DFT results

Q: What does r²SCAN give for tetragonal Al3Cu2Ni2 (No. 107) ((001) plane strained biaxially by -1.2%)?
A: The volume per atom is 12.0 Å^3/atom.

Q: What does B3LYP give for rokühnite (H4FeO2Cl2) (+3% uniaxial deformation along [001], cell otherwise fixed)?
A: The net magnetization is 0.44 μB per atom.
In experiments on unstrained H4FeO2Cl2 (C2/m), the saturation moment per atom is 0.4722 μB (in a saturating field, 4 K, static-field magnetization).

Task: estimate the r²SCAN result for PtAu2AgIn2 (R3m) (at 3 GPa).
Answer: volume per atom 20.6 Å^3/atom

Q: What does LDA give for Pt4Cd3Al (I4/mmm)?
A: The mean density of states in a window of roughly ±0.2 eV centred on E_F is 0.214 states/eV per atom.

Task: estimate the SCC-DFTB+LJ (tight binding) result for triclinic C28H30O2S2 (No. 2) (remark: doubtful).
Answer: harmonic mean of the directional hole effective masses 6.643 mₑ

Task: estimate the OFR2 result for hexagonal BiSn2Cu6Sb (No. 187) (remark: doubtful).
Answer: extinction coefficient k at 589 nm 4.479

Q: What does SevenNet-l3i5 (machine-learned potential) give for orthorhombic SnAlCuSc (No. 47)?
A: The softest optical mode frequency at q = 0 (negative if unstable) is -64.30 1/cm.

Task: estimate the Stillinger-Weber (force field) result for monoclinic ordered Hg0.5Zn0.5Se0.75Te0.25 (No. 5) (remark: without LO-TO splitting).
Answer: highest-frequency Γ mode without LO–TO splitting 310 1/cm

Task: estimate the PBEsol result for LuF3 (Pm-3m) (+2.4% uniaxial strain along [001], other dimensions held).
Answer: softest optical mode frequency at q = 0 (negative if unstable) 99.24 1/cm, average ε_∞ 2.020, long-wavelength index of refraction (isotropic average) 1.421 and linear birefringence (e-ray index minus o-ray index) 0.003
Measurements on unstrained LuF3 (Pnma) find an electronic permittivity of 2.367 (along b, 295 K, polarized infrared reflectance) and a refractive index of 1.525 (at 589 nm).

Q: What does PBEsol give for TaWN2 (Imm2)?
A: The ΔH_f is -0.82 eV atom⁻¹.

Task: estimate the r2SCAN+rVV10 result for Ti2Ir2Co2ZnAl (P-4m2).
Answer: volume per atom 13.2 Å^3/atom

Task: estimate the PBEsol result for Nb5Si3 (I4/mcm) (+3% uniaxial strain along [100]).
Answer: mean density of states in a window of roughly ±0.4 eV centred on E_F 0.444 states/eV per atom, elastic strain energy 14.48 meV per atom and uniaxial stress (tension positive) 9.580 GPa